| Compound | Space group | Case | Theory | Remark | Result | experiment |
|---|---|---|---|---|---|---|
| AgSeO₃ | P2₁/m | - | HSE06 hybrid DFT | - | calculated minimum direct energy gap 2.521 eV | - |
| Ga₅Al₂SbAs₆ | R3m | +1% uniaxial strain along [11-20] | HISS+SOC | - | mean atomic volume 23.4 Å³ per atom | - |
| In₄P₂AsSb | P3m1 | - | M06-2X | - | calculated minimum direct energy gap 2.253 eV | - |
| BeCd2Se3 | P3m1 | - | PET-OMAD-S (machine-learned potential) | - | E_form -0.55 eV per atom | - |
| ScInN₂ | P-4m2 | -1.5% uniaxial strain along [001] | GGA-PBEsol | - | strain energy per atom 0.716 meV per atom; uniaxial stress (tension positive) -0.942 GPa | - |
| Cd₆HfO₈ | Fm-3m | - | r2SCAN meta-GGA | without LO-TO splitting | highest Γ-point phonon frequency 599 cm⁻¹ | - |
| Ir₃PtAl₄ | P4/mmm | - | LAK | - | D(E) averaged from about 0.2 eV below to about 0.2 eV above EF 0.174 states/eV per atom | - |
| W₂Mo | Cmcm | - | HISS | - | lowest q = 0 optical phonon frequency ν_opt (minus sign if imaginary) 127.1 cm⁻¹ | - |
| BeCd₂O₃ | Imm2 | - | MACE-MPA-0 (machine-learned potential) | - | mean atomic volume 12.8 Å³ per atom | - |
| Zn₂SnSiO₆ | R3 | - | SevenNet-l3i5+D3(BJ) (machine-learned potential) | - | E_form -1.84 eV per atom | - |
| Na2H2ClF3 | Pm | +1.5% biaxial strain in the (001) plane | HSE06 hybrid DFT | - | lowest q = 0 optical phonon frequency ν_opt (minus sign if imaginary) 59.88 cm⁻¹ | - |
| Ti2TaMo3 | P4mm | - | GGA-PBEsol | doubtful | resistivity ρ at 300 K 24.2 micro-ohm cm | - |
| Hg₂STe | I-42d | - | Stillinger-Weber (force field) | - | mean atomic volume 29.1 Å³ per atom | - |
| cubic stannic oxide | Pa-3 | +2.25% shear strain between [110] and [001] | PET-MAD-S 1.6 (machine-learned potential) | - | strain energy per atom 2.124 meV per atom; shearing stress 2.758 GPa | - |
| MgTiAu₂Si₂ | P-6m2 | - | DFT-LDA | doubtful: it includes the strain energy of another functional's geometry | E_form -0.52 eV per atom | - |
| LiAlSn₂O₆ | R3 | - | GGA-PBEsol | - | bulk elastic modulus 141 GPa | - |
| 1T-chromium ditelluride | - | - | HISS | - | net magnetization 0.82 μB per atom | saturation moment per atom = 0.7 μB (magnetisation) |
| Ca3Ga3Si2TaO14 | P321 | - | r2SCAN meta-GGA | without LO-TO splitting | highest Γ-point phonon frequency 998 cm⁻¹ | - |
| AgAlSeTe | I2₁2₁2₁ | - | PET-OMAD-S (machine-learned potential) | - | mean atomic volume 26.9 Å³ per atom | - |
| KCoO₂ | P4/nmm | -2% biaxial strain in the (001) plane | HSE06 hybrid DFT | not the ground state | highest spin moment of any atom 2.935 μB; strain energy per atom 6.966 meV per atom; mean in-plane stress (negative in compression) -3.884 GPa | - |
| Ag2InGaBr4I4 | P1 | - | DFT-LDA | - | electron effective mass m* 0.41 m_0 | - |
| C₅N₄ | R3c | at 0.5 GPa | rVV10 | - | mean atomic volume 13.4 Å³ per atom | - |
| Hg₄S₃Te | Pmn2₁ | - | GGA-PBEsol | - | bulk elastic modulus 54 GPa | - |
| Sc₂OS₂ | Cmc2₁ | - | r²SCAN+D3(BJ) | - | calculated minimum direct energy gap 2.247 eV | - |